Simulation summary

Formula  Space group  System  measured  Theory  Theoretical band-gap energy [eV]
Al3GaO6  Ia-3  -  Al3GaO6 (alloy, R-3c): band gap = 7.88 eV (film, XPS energy-loss onset)  r²SCANh  6.13
La2MnO6Ta  P2_1/c  -  -  r²SCAN  0.30
Bi2HgO4  P21/c  -  -  HSE06  3.09
AcFO31Rb32Ti7  P1  -  -  r²SCANh  3.45
CaGeIn3N5  C222_1  -  -  r²SCAN  0.89
thorium titanate (ThTi2O6)  P-31m  -  -  HSE06  4.89
FeHfSb  F-43m  -  -  r²SCAN  0.00
TlCu6Pd25S14  Cm  -  -  r²SCAN  0.00
Ca16O48TeTi15  P-1  treated as non-magnetic  -  r²SCANh  1.46
Cu18Ga8GdIn9O36  P3m1  -  -  HSE06  1.94
LuY2CuO6  Cmme  -  -  HSE06  1.97
RbMo2O4  P-1  -  -  HSE06  0.65
K6ZnAs2Te  R-3m  -  -  r²SCAN+rVV10  1.28
Ti8AlSi3  P422  -  -  r²SCAN  0.00
FeGa5Sc  P4/mmm  -  -  r²SCAN  0.00
Rb3AlO3  P21/c  -  -  G0W0 with spin-orbit coupling  4.87
zinc-blende GaSb  F-43m  -  band gap = 0.8 eV (80 K, optical absorption edge)  HSE06  0.77
Ac2AsP  P63/mmc  -  -  r²SCAN+rVV10  0.38
ZnNb5S12  P2/c  -  -  HSE06  0.47
RhVO4  Cmcm  -  -  HSE06  2.17
BiMg2VO6  Cmcm  -  -  r²SCAN+rVV10  3.69
Be6CdH12  R-3  -  -  r²SCAN+rVV10  2.84
Ga7Sn8Ti20  Cmcm  -  -  r²SCAN  0.00
AgInGeS4  Pnma  -  -  HSE06  1.06